DFT results

| compound | space group | case | experiment | method | remark | result |
|---|---|---|---|---|---|---|
| ZnHg<sub>2</sub>MgTe<sub>4</sub> | #160 | - | - | DFT-HSE06 | - | lowest optical phonon at the zone centre (negative if imaginary) 20.46 cm⁻¹ |
| Nb<sub>2</sub>SiC | #194 | - | - | DFT-HSE06 | doubtful: it includes the strain energy of another functional's geometry | formation energy -0.69 eV per atom |
| LiPdBa<sub>2</sub> | #160 | - | - | PET-OMat-S (machine-learned potential) | - | formation energy -0.33 eV per atom |
| CuSiSO2 | Pmc21 | - | - | DFT (LDA) | doubtful: it includes the strain energy of another functional's geometry | energy of mixing from CuSiO3 and CuSiS3 in the Pmma structure -7.927 meV/atom |
| Ru<sub>2</sub>MoW<sub>3</sub> | #123 | - | - | DFT-HSE06 | - | theoretical band gap 0.00 eV |
| K2TlInO4 | P2/m | - | - | DFT-r2SCAN | doubtful | hole mass (harmonic mean over directions) 1.385 m_e |
| scandium niobate (ScNbO<sub>4</sub>) | #30 | - | ScNbO4 (monoclinic wolframite-type, P2/c): band gap = 4.8 eV (powder, UV-vis diffuse reflectance) | HISS | - | theoretical band gap 5.82 eV |
| Li3AsO4 | I-42m | - | - | optB86b-vdW | - | mean electron effective mass 0.61 electron masses |
| HfLaP<sub>2</sub> | #166 | - | - | DFT (LDA) | - | formation energy -1.47 eV per atom |
| IrRuSrO<sub>6</sub> | #149 | - | - | WC | - | density of states within about 0.2 eV of the Fermi level 0.516 states/eV per atom; spin polarisation near the Fermi level 35.60 %; largest spin moment on one atom 0.732 μB |
| Ti<sub>2</sub>SiN | #166 | - | - | DFT (LDA) | without LO-TO splitting | highest zone-center phonon frequency 642 cm⁻¹ |
| Ga<sub>4</sub>PAs<sub>2</sub>Sb | #82 | -3% [110] uniaxial strain | - | DFT-HSE06 | - | mean transverse strain 0.657 % |
| γ-indium monoselenide | - | at 4 GPa | InSe (rhombohedral, R3m) at ambient pressure: a = 4.02, c = 25.05 Å, density = 5.53 g/cm³ | r2SCAN+D3(BJ) | - | lattice constant a 3.922 Å; lattice constant c 24.01 Å; density 6.038 g/cm³; mean distance to the nearest neighbour 2.605 Å; shortest distance from In to its first shell of neighbours 2.603 Å; longest distance from In to its first shell of neighbours 2.728 Å |
| AuLaAs | #109 | - | - | DFT-HSE06 | - | formation energy -1.11 eV per atom |
| Al<sub>3</sub>CuHf<sub>3</sub>Si<sub>2</sub> | #189 | - | - | MACE-MPA-0 (machine-learned potential) | - | volume 16.2 Å³ per atom |
| NiIr<sub>2</sub>La<sub>2</sub> | #71 | - | - | DFT-HSE06 | - | lowest optical phonon at the zone centre (negative if imaginary) 66.25 cm⁻¹ |